DFT results

compound	space group	system	measured	theory	remark	result
CO$_{2}$ (carbon dioxide)	No. 62	-	CO2 (alpha-CO2 (cubic), Pa-3): highest zone-centre phonon = 2344 cm⁻¹ (film, 65 K, infrared transmission spectroscopy)	DFT (LDA)	without LO-TO splitting	highest phonon wavenumber at q = 0 (without LO–TO splitting) 2439 cm-1
Mn$_{3}$PtNi$_{2}$	No. 51	-	-	rev-vdW-DF2	-	magnetic moment per atom 2.13 μ_B/atom
Cs$_{6}$OSe$_{2}$	No. 164	pressure: 0.5 GPa	-	PET-OMAD-S (machine-learned potential)	-	volume 35.4 Å3/atom
MnTaSe3	P21/m	at 1 GPa	-	rVV10	-	mean density of states in a window of roughly ±0.2 eV centred on E$_{F}$ 0.533 states/eV per atom; max. atomic spin moment m$_{s}$ 3.136 μB
TcPdO$_{4}$	No. 14	-	-	SevenNet-l3i5 (machine-learned potential)	-	Hill-averaged shear modulus G$_{H}$ 61.65 GPa; Young's modulus (Voigt–Reuss–Hill average) 168.6 GPa; polycrystalline Poisson's ratio ν (Hill average) 0.367; longitudinal sound velocity v$_{l}$ (polycrystalline) 6.707 km s⁻¹; polycrystalline transverse sound velocity 3.074 km s⁻¹; Debye temperature derived from elastic moduli 458.5 K
Na2WBr6 (sodium tungsten bromide)	Fm-3m	-	-	SCAN	-	mean density of states in a window of roughly ±0.2 eV centred on E$_{F}$ 1.024 states/eV per atom
Ru3CoNiCu5	P4mm	at 8 GPa	-	DFT (r2SCAN)	-	mean density of states in a window of roughly ±0.2 eV centred on E$_{F}$ 0.764 states/eV per atom; spin polarization P close to the Fermi level 4.23 %; max. atomic spin moment m$_{s}$ 1.987 μB
In$_{6}$GaP$_{7}$	No. 146	-	-	evGW0@r2SCAN	-	computed E$_{gap}$ 1.53 eV
HgZn$_{2}$S$_{2}$Se	No. 160	-	-	DFT (r2SCAN)	-	formation energy -0.65 eV/atom
RbNaPo	No. 129	-	-	mBEEF	-	median of the optical transition energies 4.845 eV
Cd8Ge	I4/mmm	-	-	DFT-PBEsol	-	lowest optical-branch frequency at the BZ center (negative for an imaginary mode) 44.71 cm-1
Kr (krypton)	No. 194	-	Kr (solid, Fm-3m): electron mass = 0.5 m_e (from Wannier series of methyl iodide impurity, impurity absorption spectra)	HSE06+D3	-	electron effective mass 0.53 mₑ